Simulation summary

| Formula | Space group | System | Theory | Remark | Result | experiment |
|---|---|---|---|---|---|---|
| ilmenite-type magnesium metagermanate | - | uniaxial [11-20] strain of +1.5% | DFT-LDA | - | volume 10 Å³/atom | unstrained MgGeO3 (R-3): volume = 9.67 Å³/atom (diffraction) |
| AlInP2 | No. 160 | (0001)-plane biaxial strain: -1% | PET-OMat-S (machine-learned potential) | - | volume 23 Å³/atom | - |
| half-Heusler lithium zinc phosphide | - | uniaxial [001] strain of +0.5% | GLLB-SC | - | calculated bandgap 2.2 eV | unstrained LiZnP (F-43m): band gap = 2.04 eV (optical measurement at room temperature) |
| Al3AsSb2 | No. 156 | (11-20)-plane biaxial strain: +3% | GGA-PBE | - | lattice parameter along the a axis 4.374 Å; lattice parameter c 10.82 Å; crystallographic density D_x 3.785 g/cm3; average nearest-neighbour interatomic distance 2.618 Å; shortest Sb–neighbor distance in the first coordination shell 2.680 Å; distance from Sb to its farthest first-shell neighbor 2.756 Å | - |
| CdMgPI | No. 156 | (0001)-plane biaxial strain: -0.5% | PBE+D3(BJ) | - | lowest ω_opt(Γ) (< 0 if imaginary) 32.46 cm^-1 | - |
| Ni2CuO3 | No. 164 | - | GGA-PBE | - | lattice parameter along the a axis 2.968 Å; lattice parameter c 7.377 Å; crystallographic density D_x 6.753 g/cm3; average nearest-neighbour interatomic distance 2.078 Å | - |
| h-boron nitride | No. 194 | at a pressure of 1.5 GPa | GLLB-SC | doubtful | orientationally averaged effective hole mass (harmonic average) 1.456 m0 | - |
| Co2ReWP2 | No. 31 | - | GGA-PBE | - | lattice parameter along the a axis 3.787 Å; unit-cell parameter b 5.711 Å; lattice parameter c 6.704 Å; crystallographic density D_x 12.60 g/cm3; average nearest-neighbour interatomic distance 2.230 Å | - |
| SnGe3SSe3 | No. 6 | - | rev-vdW-DF2 | - | orientationally averaged effective hole mass (harmonic average) 0.311 m0 | - |
| T-La2CuO4 | I4/mmm | +1.2% biaxial strain in the (110) plane | GGA-PBEsol | - | lattice strain Δd/d_0 of the (110) planes -1.197 % | - |
| Ga7Zn2Eu5 | No. 63 | - | PBE+U | - | calculated gap between occupied and unoccupied bands at the sampled k-points (may overestimate the band gap, reported as 0 below 0.1 eV) 0.00 eV | - |
| As4P3Br3 | - | atomically thin sheet, uniaxial strain ε_xx = +2.4%, x ∥ shortest lattice vector | HSE06@PBE | - | calculated bandgap 1.3 eV | - |